DFT results

Task: estimate the PBEsol result for the (11-20) surface of MgPb2SSe2 in P3m1 (4.1 Å film).
Answer: electron affinity 3.0 eV

Q: What does HLE17 give for a 2D sheet of Sb4STe5 in No. 8 (layer count 3) (remark: doubtful)?
A: The electron affinity is 5.2 eV.

Task: estimate the BEEF-vdW result for the (11-20) surface of CsZnInCl6 in No. 149 (12.9-Å-thick slab).
Answer: electron affinity 4.1 eV

Q: What does HSE12+SOC give for the (110) surface of Ca2Ta2O7 in C2/m (5.4 Å film)?
A: The electron affinity is 2.3 eV.

Task: estimate the LDA result for the (10-10) surface of NaGeSb in No. 186 (3.5-Å-thick slab).
Answer: electron affinity 4.0 eV

Task: estimate the PBE0@PBE result for the (11-20) surface of Ga3AlAs4 in P3m1 (6.0 Å film).
Answer: electron affinity 3.9 eV

Task: estimate the r²SCAN result for the (11-20) surface of CuAlSe2 (copper aluminum diselenide) in No. 160 (11.9-Å-thick slab).
Answer: electron affinity 4.1 eV

Task: estimate the r²SCAN result for a 2D sheet of MgVI4 in No. 10 (layer count 2).
Answer: electron affinity 3.2 eV

Task: estimate the PBEsol+D3(BJ) result for the (100) surface of Cd3Hg2SeTe4 in No. 44 (9.1-Å-thick slab).
Answer: electron affinity 4.0 eV

Task: estimate the r²SCAN+rVV10 result for a 2D sheet of ZrSn2S4Se2 in No. 12 (layer count 2).
Answer: electron affinity 5.7 eV

Task: estimate the HSE12 result for the (001) surface of Pb2CdS3 in No. 63 (11.7-Å-thick slab).
Answer: electron affinity 2.9 eV

Task: estimate the HSE06 result for the (100) surface of orthorhombic gadolinium nickelate (5.5-Å-thick slab).
Answer: electron affinity 5.3 eV

Q: What does rVV10 give for a 2D sheet of MoTe2 (molybdenum ditelluride) in No. 187 (layer count 2)?
A: The electron affinity is 4.0 eV.
When MoTe2 (P63/mmc) is measured, the electron affinity is 4.14 eV (film, 5.6 nm, UPS valence edge combined with the Tauc gap).

Task: estimate the HSE06 result for the (11-20) surface of Sc2GeTe in No. 160 (4.0-Å-thick slab).
Answer: electron affinity 3.7 eV

Q: What does AM05 give for the (110) surface of BaCrO4 in I41/amd (5.6 Å film)?
A: The electron affinity is 3.5 eV.

Task: estimate the r²SCAN result for the (311) surface of fluorite calcium fluoride (4.9-Å-thick slab).
Answer: electron affinity 0.9 eV

Q: What does rev-vdW-DF2 give for the (110) surface of MgCdSSe in No. 31 (10.8-Å-thick slab)?
A: The electron affinity is 4.3 eV.

Q: What does LDA give for the (100) surface of Cd2Hg2ZnS5 in I-4m2 (4.0 Å film)?
A: The electron affinity is 3.8 eV.

Task: estimate the HISS result for Te substituting for Se (site 1 of 2) in a sheet of Sb2Se3 (1 in 18) (remark: doubtful: the result may have an error that comes from the set-up or the analysis).
Answer: electron affinity 3.7 eV

Task: estimate the PBEsol result for a (010)-oriented film of GaAl2N3 (approx. thickness: 14 Å, orientation: {110} (parent cubic basis), substitution: B for outermost Al).
Answer: electron affinity 3.9 eV

Task: estimate the HSE06+D3(BJ) result for a 2D sheet of Bi5SbS4Te5 in No. 8 (layer count 2) (remark: doubtful).
Answer: electron affinity 4.6 eV

Q: What does HSE06 give for the (010) surface of Cu2GeS3 (copper germanium sulfide) in No. 43 (5.6-Å-thick slab)?
A: The electron affinity is 5.1 eV.

Q: What does HSE06 give for the (10-10) surface of CeSn in No. 194 (7.5-Å-thick slab)?
A: The electron affinity is 4.0 eV.

Q: What does HSEsol give for the (110) surface of YScN2 in No. 141 (6.6-Å-thick slab)?
A: The electron affinity is 1.6 eV.

Q: What does r²SCAN give for the (001) surface of VSnS4 in No. 14 (6.2-Å-thick slab)?
A: The electron affinity is 4.7 eV.

Q: What does PBEsol give for a (0001)-oriented film of LaBr3 (lanthanum bromide) (around 11 angstroms thick, outermost bromine swapped out for chlorine)?
A: The electron affinity is 3.3 eV.

Task: estimate the r²SCAN result for the (110) surface of RuSbAs in P21/c (12.4 Å film).
Answer: electron affinity 4.7 eV

Task: estimate the r²SCAN result for the (001) surface of scheelite-type sodium perrhenate (8.7-Å-thick slab).
Answer: electron affinity 4.6 eV

Q: What does TASK give for a 2D sheet of In2SSe2?
A: The electron affinity is 4.0 eV.

Q: What does PBEsol give for the (001) surface of PbPo (lead polonide) in No. 225 (13.1-Å-thick slab)?
A: The electron affinity is 3.8 eV.

Q: What does optB88-vdW give for the (11-20) surface of Mg2Cd3S4Te in No. 160 (6.3-Å-thick slab)?
A: The electron affinity is 3.7 eV.

Task: estimate the r²SCAN result for the (001) surface of HfTe2Cl2 in No. 12 (12.9-Å-thick slab).
Answer: electron affinity 4.7 eV